Simulation summary

Formula, experimental value, Functional, Volume [Å³/atom]
thortveitite (Sc2Si2O7), volume 11.47 Å³/atom (diffraction), PBEsol, 11.5